Simulation summary

TaVCN (Pmm2)
functional: MACE-MPA-0 (machine-learned potential)
formation energy per atom: -0.60 eV per atom

SbGaSe2Te, two-dimensional (2D) nanosheet, +1% in-plane biaxial strain
functional: LDA
remark: doubtful
E_vac − E_CBM: 4.62 eV

Ti3Mo5N8 (Pmm2), uniaxial strain ∥ [001]: -1.5%
functional: PBE
atomic volume: 9.8 Å3/atom

VCuCl2F (C2/m), at 1.5 GPa
functional: BLYP
largest local spin magnetic moment μ_spin: 2.668 μ_B

Cd2SeTe (R3m), on the lattice of Hg2SeTe
functional: PBE
elastic stiffness constant C44: 12.33 GPa
Voigt-Reuss-Hill Poisson ratio ν_VRH: 0.321
polycrystalline longitudinal sound velocity: 3.181 km/s
aggregate shear-wave velocity VS: 1.633 km/s
Debye characteristic temperature from elastic data: 168.6 K

β-tin nitride, ε = +1.5% along [0001], all other strain components zero
functional: PBE
avg. NN distance rNN: 2.060 angstrom
shortest center-to-vertex distance in the Sn coordination polyhedron: 2.053 angstrom
longest Sn bond length in the first coordination shell: 2.082 angstrom

Ni4AgCuSn2 (Pm), under +3% shear between [001] and [010]
functional: r2SCAN
density of states N(E) averaged over approximately EF ± 0.2 eV: 0.570 states/eV per atom

Li2HgGeO4 (C2221)
functional: PBE
average high-frequency dielectric constant: 3.930
directionally averaged long-wavelength refractive index: 1.982

Li2TaNbO6 (Amm2)
functional: revPBE
theoretical band gap: 3.31 eV

Mn2AsBr (P3m1)
functional: rVV10
remark: doubtful: differences from other cells or methods may come from unequal k-meshes, smearings or other settings
largest local spin magnetic moment μ_spin: 3.518 μ_B

ZnSnO2 (Pmm2)
functional: PBE+D3(BJ)
calculated density: 5.483 g/cm³
avg. NN distance rNN: 2.067 angstrom
lattice parameter a: 5.499 angstrom
unit cell dimension b: 5.521 angstrom
cell length c: 8.621 angstrom
average distance from the Zn site to its 4 nearest neighbors: 2.014 angstrom

WMo3S2Te6 (Imm2)
functional: PBE
CBM effective mass: 0.49 m_0

LaBiSc2O6 (P-3m1)
functional: PBEsol
theoretical lowest direct bandgap: 2.183 eV

In2GaAlO6 (R3)
functional: r2SCAN+rVV10
CBM effective mass: 0.26 m_0

potassium arsenide (Fm-3m)
functional: HSE06@PBE
theoretical lowest direct bandgap: 1.349 eV

GaB5N3Sb3 (C2), pressure: 6 GPa
functional: r2SCAN+rVV10
theoretical band gap: 0.00 eV

niobium phosphide (I41md)
functional: LDA
atomic volume: 15.3 Å3/atom

Ba2PbTiO6 (Pmm2), ε = -3.6% along [100], all other strain components zero
functional: PET-OMAD-S (machine-learned potential)
energy relative to the unstrained structure: 14.43 meV per atom
σ (uniaxial, tension positive): -8.763 GPa

chalcopyrite magnesium silicon phosphide, uniaxial strain ∥ [001]: +0.8%
functional: PBEsol
remark: without LO-TO splitting
ω_max(Γ): 478 cm^-1

LiFeS2 (C2/m)
functional: MS2
remark: doubtful
density of states N(E) averaged over approximately EF ± 0.4 eV: 0.553 states/eV per atom

AgIn2 (Fm-3m)
functional: LDA
density of states N(E) averaged over approximately EF ± 0.2 eV: 0.343 states/eV per atom
mean magnitude of the group velocity on the Fermi surface: 12.77 10⁵ m/s

GaAl3O6 (Pm)
functional: PBE
atomic volume: 9.7 Å3/atom

silver aluminum sulfide (P3m1), uniaxial strain ∥ [1-100]: +2%
functional: PBE
remark: doubtful
mh* (harmonic average over directions): 0.712 m_0

lithium chloride (P63mc), uniaxial strain ∥ [0001]: +0.8%
functional: PBE0
theoretical band gap: 8.04 eV
experimental value: unstrained LiCl (Fm-3m): band gap 9.4 eV